Simulation summary

TPSS predicts that Ti3Ir3GeSi2 in P-62m, #189 (external pressure of 12 GPa) has a mean density of states in a window of roughly ±0.2 eV centred on EF of 0.639 states/eV per atom.

DFT (LDA) gives a 2D form of PtZrTiS6 (cell parameters taken from HfZrTiS6) an electron effective mass of 1.20 mₑ.

DFT-PBEsol predicts that Ti5NbN6 in C2/m, #12 ((001) in-plane biaxial strain of +3%, no out-of-plane cell relaxation) has a nearest-neighbor distance averaged over all atoms of 2.117 Å, a shortest bond length from Nb to its first coordination sphere of 2.171 Å and a longest Nb bond length in the first coordination shell of 2.218 Å.

DFT-PBEsol predicts that WTiO4 in Cmmm, #65 (+1.5% (001) biaxial strain) has a mean density of states in a window of roughly ±0.2 eV centred on EF of 0.588 states/eV per atom, an E_strain of 6.078 meV atom⁻¹ and a mean in-plane stress σ∥ (positive = tensile) of 6.350 GPa.

HSEsol predicts that CrSBr in Pmmn (at 4 GPa) has a net magnetic moment μ of 1.0 μB/atom. In experiments on CrSBr (orthorhombic layered van der Waals, Pmmn) at ambient pressure, the saturation moment per atom is 0.9167 μB (single crystal, in a saturating field, magnetization).

PET-MAD-S 1.6 (machine-learned potential) gives ordered Hf0.25Zr0.5Ti0.25N in C2/m, #12 a lowest ω_opt(Γ) (< 0 if imaginary) of 131.4 cm⁻¹.

Tersoff (force field) gives wurtzite GaN in P6_3mc, #186 (external pressure of 10 GPa) a lowest ω_opt(Γ) (< 0 if imaginary) of 151.1 cm⁻¹.

PET-MAD-S 1.6 (machine-learned potential) gives InSc2F9 in Cmmm, #65 a K0 of 96 GPa.

MACE-MPA-0+D3(BJ) (machine-learned potential) predicts that Ga3Al3As5Sb in Cm, #8 has an enthalpy of formation of -0.3 eV per atom.

r²SCAN+rVV10 predicts that Ge2BiSbTe5 in R3m, #160 (remark: doubtful: it includes the strain energy of another functional's geometry) has an enthalpy of formation of -0.1 eV per atom.

r²SCAN+rVV10 gives ordered Ge0.25Si0.75O2 in Cmmm, #65 (+1.6% (001) biaxial strain) a volume per atom of 8 Å^3/atom.

DFT-PBE predicts that a 2D form of ordered BiSbTe1.5Se1.5 (strained +0.8% along both in-plane axes) has a nearest-neighbor distance averaged over all atoms of 2.904 Å, a separation of the outermost nuclei along the surface normal of 7.613 Å, a shortest bond length from Sb to its first coordination sphere of 2.695 Å and a longest Sb bond length in the first coordination shell of 3.396 Å.